First-principles data

- α-tin, at 2 GPa: DFT (PBE) electronic density of states near the Fermi level (within about 0.2 eV) 0.057 states/eV per atom
- Al2AsP in P-4m2: DFT (PBEsol) highest zone-center phonon frequency of the computed cell 412.9 cm-1, formation energy referenced to the F-43m phases of AlP and AlAs 6.868 meV atom⁻¹
- ScAlN2 in C2/m: PET-OMAD-S (machine-learned potential) Voigt–Reuss–Hill shear modulus 81.88 GPa, polycrystalline Young's modulus (Hill) 213.3 GPa, highest zone-center phonon frequency of the computed cell 697.3 cm-1, νH 0.302, vL (polycrystal) 8.929 km s⁻¹, aggregate shear-wave velocity VS 4.753 km s⁻¹
- MoTiN in I4_1md: PET-OMat-S (machine-learned potential) elastic stiffness constant C44 70.75 GPa, νH 0.336, vL (polycrystal) 6.555 km s⁻¹, aggregate shear-wave velocity VS 3.262 km s⁻¹, Debye temperature from elastic constants 471.1 K
- zinc blende ZnS in F-43m: Stillinger-Weber (force field) atomic volume 20 Å^3/atom [observed: volume = 19.09 Å³/atom (diffraction)]
- MgSrGe in P-6m2: DFT (PBEsol) Debye temperature from elastic constants 270.2 K
- rock salt tin arsenide in Fm-3m: MACE-MPA-0 (machine-learned potential) atomic volume 24 Å^3/atom
- CsCl-type PtSc: DFT (PBEsol) electronic density of states near the Fermi level (within about 0.2 eV) 0.593 states/eV per atom, mean Fermi speed 7.587 10⁵ m/s, Voigt–Reuss–Hill shear modulus 44.70 GPa, polycrystalline Young's modulus (Hill) 122.0 GPa, elastic stiffness constant C11 190.4 GPa, elastic stiffness constant C12 131.0 GPa